Within r²SCAN, CaWO4 (P2/c) (+1.6% biaxial strain in the (100) plane) is found to have a theoretical band gap of 3.8 eV. BaSm$_2$O$_3$ (P$\bar{3}$m1) was studied in GGA-PBEsol, where its theoretical band gap equals 0.0 eV. Within HISS+SOC, TiMoCN (R$\bar{3}$m) (lattice fixed to that of TiNbCN) is found to have a theoretical band gap of 0.0 eV. B3 MgO was studied in DD-r²SCANH, where its theoretical band gap equals 7.1 eV. When MgO (phase not stated) is measured, the band gap is 7.8 eV (bulk value, approximate). Ga$_2$PAs (R$\bar{3}$m) was studied in N12-SX, where its theoretical band gap equals 1.3 eV. As measured, Ga2PAs (alloy, F-43m) has a band gap of 2.0 eV (300 K). Within GGA-PBEsol, Ta3Sn (Pm-3n) (-0.5% uniaxial strain along [111]) is found to have a theoretical band gap of 0.0 eV. Experimentally, unstrained Ta3Sn (A15, Pm-3n) has a band gap of 0 eV (a metal, no gap). Within HSE, RuCo2NiSi8 (P4/mmm) (+3% biaxial strain in the (001) plane, other dimensions held) is found to have a theoretical band gap of 0.0 eV. Within HSE06+D3(BJ), W$_4$SeS$_3$Te$_4$ (Cm) is found to have a theoretical band gap of 1.3 eV. Within HSE, Rb$_2$Mg$_2$AsSb (P4mm) is found to have a theoretical band gap of 1.6 eV. Within HSE, Sr$_4$MgAg (P4/mmm) is found to have a theoretical band gap of 0.0 eV. Within DD-r²SCANH, Li2PbGeS4 (I-42m) is found to have a theoretical band gap of 3.5 eV. As measured, Li2PbGeS4 (I-42m) has a band gap of 2.41 eV. Within HSE, HfZrTiN3 (P63mc) is found to have a theoretical band gap of 0.0 eV. Ru4NiPdAl4 (Amm2) (-1% uniaxial strain along [001]) was studied in rev-vdW-DF2, where its theoretical band gap equals 0.0 eV. Nb$_4$TeSe (Imma) was studied in r²SCAN+D3(BJ), where its theoretical band gap equals 0.0 eV. Within DFT-LDA, IrIn$_2$ (I4/mcm) is found to have a theoretical band gap of 0.0 eV. Au3BiTe4 (C2/m) (on the lattice of Ag3BiTe4) was studied in r²SCAN+SOC, where its theoretical band gap equals 0.0 eV.